Ba3Pd8 in R3m
functional: DFT-r2SCAN
total magnetic moment per atom: 0.0 μB/atom

NbOCl$_3$ in #113
functional: r²SCAN+rVV10
total magnetic moment per atom: 0.0 μB/atom

PtCa$_3$N in #221
functional: r²SCAN+rVV10
V/N: 21 A^3/atom

Si: silicon with 1 As added and 2 Si removed, structure 07a141
functional: our DFT code (PBEsol)
total energy change from the initial state: -0.68 eV

Nb3B2 in P4/mbm
functional: DFT-PBE
total magnetic moment per atom: 0.0 μB/atom

NbAlRa$_2$O$_6$ in #225
functional: DFT-r2SCAN
ρ: 8.35 g cm⁻³
ΔE vs. competing phases: 85 meV/atom
cohesive energy: 6.06 eV atom⁻¹

ErLiS$_2$ in #166, face: (0 0 1), rich: S
functional: DFT-r2SCAN
surface energy of the most stable (001) termination in the S-rich limit: 0.39 J/m^2

RhMg$_3$ in #185
functional: DFT-r2SCAN
V/N: 18 A^3/atom
measured: volume 18.62 Å³/atom (diffraction)

CsPt4Zn2 in P4/mmm
functional: DFT-PBE
ρ: 11.61 g cm⁻³
ΔE vs. competing phases: 121 meV/atom
cohesive energy: 3.81 eV atom⁻¹
total density of states (TDOS) at E$_F$: 0.50 per eV per atom

10^19.9 cm⁻³ Al-doped Si after growth at 1200 °C in 10^−3.5 bar of hydrogen followed by an anneal at 400 °C
functional: our DFT code (r²SCAN)
log10 of the hole concentration in cm⁻³: 19.90
log₁₀ solid solubility (cm⁻³): 19.92
supersaturation of the dopant: -0.0101 eV

kalsilite (KAlSiO4) in P63
functional: DFT-r2SCAN
ρ: 2.61 g cm⁻³
ΔE vs. competing phases: -52 meV/atom
cohesive energy: 5.95 eV atom⁻¹
measured: density 2.619 g/cm³ (kalsilite, calculated from X-ray cell)

CH$_2$-bridged silicon dimer terminated by H$_2$N (left) and OH (right) at a strain of −1%
functional: DFT-PBE
destabilisation due to strain and steric congestion: 0.24 eV per dimer
ionization energy (IE): 3.82 eV

PaBO4 in I41/amd
functional: DD-r²SCANH with spin-orbit coupling
minimum direct energy gap less the fundamental gap with the dielectric-dependent hybrid DD-r²SCANH: 0.07 eV

GaSe with 10^17.2 cadmium dopant atoms per cubic centimetre, synthesized at 700 °C with the anion share set to 0.9
functional: our DFT code (r²SCAN)
log10 of the hole concentration in cm⁻³: 16.89
log10 of the compensating charge concentration in cm⁻³: 12.81
log₁₀ solid solubility (cm⁻³): 17.44
supersaturation of the dopant: -0.0828 eV

Ce$_3$LiN$_3$Te$_2$ in #160
functional: r²SCAN+rVV10
enthalpy of formation: -1.6 eV atom⁻¹

IrY in #63, (010) surface
functional: r²SCAN+rVV10
surface energy γ: 1.4 J/m^2

Al$_5$Be$_4$B$_{11}$O$_{28}$ in #3
functional: DFT-r2SCAN
ρ: 3.09 g cm⁻³
ΔE vs. competing phases: 25 meV/atom
cohesive energy: 6.61 eV atom⁻¹

BeCdK$_4$O$_4$ in #23
functional: DD-r²SCANH with spin-orbit coupling
minimum direct energy gap less the fundamental gap with the dielectric-dependent hybrid DD-r²SCANH: 0.23 eV

SrAgAs in P63/mmc
functional: DFT-PBE
enthalpy of formation: -0.8 eV atom⁻¹

TaZrC$_2$ in #166, (10$\bar{1}$4) surface
functional: PET-MAD, on a structure that it relaxed and DFT didn't
MLIP adsorption energy E$_{ads}$ of C at the MLIP-relaxed geometry: 2.68 eV

AlAu$_6$Mo$_2$C in #25
functional: DFT-r2SCAN
V/N: 16 A^3/atom

Pd2ZrGa in Fm-3m, (110) surface
functional: DFT-r2SCAN
surface energy γ: 1.4 J/m^2

Mg$_2$CaN$_2$ in #164
functional: evGW0
calculated electronic band gap: 3.9 eV
measured: band gap 3.25 eV (powder, optical reflectance)

CuI with 10^15 lithium dopant atoms per cubic centimetre, synthesized at 300 °C with the anion share set to 1
functional: VASP (PBEsol with hybrid band edges)
log10 of the hole concentration in cm⁻³: 19.34
log10 of the compensating charge concentration in cm⁻³: 17.39
log₁₀ solid solubility (cm⁻³): 21.36
supersaturation of the dopant: -0.724 eV

PtTe in R-3m, (0001) surface
functional: r²SCAN+rVV10
surface energy γ: 0.3 J/m^2

dimer-reconstructed HS–Si(O)–O–Si–NH$_2$ surface (strain: +0.5%)
functional: r²SCAN ΔSCF with a full core hole
ΔBE(Si 2p, right atom): 1.28 eV

AgNi$_4$La in #216
functional: DFT-r2SCAN
ρ: 9.01 g cm⁻³
ΔE vs. competing phases: 87 meV/atom
cohesive energy: 4.37 eV atom⁻¹
total density of states (TDOS) at E$_F$: 0.64 per eV per atom

SrP$_2$F$_{12}$ in #115
functional: TASK
calculated electronic band gap: 10.9 eV

Au$_5$Ba in #191, (11$\bar{2}$1) surface
functional: DFT-r2SCAN
surface energy γ: 0.7 J/m^2

wurtzite GaN in P63mc
functional: DFT-r2SCAN
total magnetic moment per atom: 0.0 μB/atom

CuInSe$_2$:Zn (N_Zn = 10^17.2 cm⁻³, T$_{growth}$ = 600 °C, anion share = 1, Cu share = 0.8)
functional: VASP (PBEsol with hybrid band edges)
remark: in holes, at the solubility limit
log10 of the doping limit per cubic centimeter: 5.462

NiSn2 in Fm-3m
functional: r²SCAN+rVV10
V/N: 20 A^3/atom